Ba3MgSb2O9 (P63/mmc); r2SCAN+rVV10, corrected for spin-orbit coupling; heat of formation: -2.6 eV/atom
powellite (CaMoO4); PBE0; heat of formation: -2.6 eV/atom [experiment: formation enthalpy -1545 kJ/mol (298.15 K, solution calorimetry and solubility)]
Nb2C (Pnma); PBE0; heat of formation: -0.7 eV/atom [experiment: Nb2C (phase not stated): formation enthalpy -45.4 kcal/mol, or -0.656 eV/atom (298 K)]
AuCu3-type YbIn3; r2SCAN+D4; heat of formation: -0.5 eV/atom
orthorhombic SiS2 (Ibam); B3LYP (remark: it relaxed far from the starting structure); heat of formation: -0.8 eV/atom [experiment: formation enthalpy -250 kJ/mol (298 K, thermochemical tables)]
Ni3B (Pnma); MS2; heat of formation: -0.1 eV/atom [experiment: formation enthalpy -88.9 kJ/mol (orthorhombic, 298 K)]
B1 NaCl; rVV10; heat of formation: -2.0 eV/atom [experiment: formation enthalpy -411.15 kJ/mol (298.15 K)]
FeB-type TiB; DFT (r2SCAN); heat of formation: -0.9 eV/atom [experiment: formation enthalpy -160.2 kJ/mol (orthorhombic, 298 K)]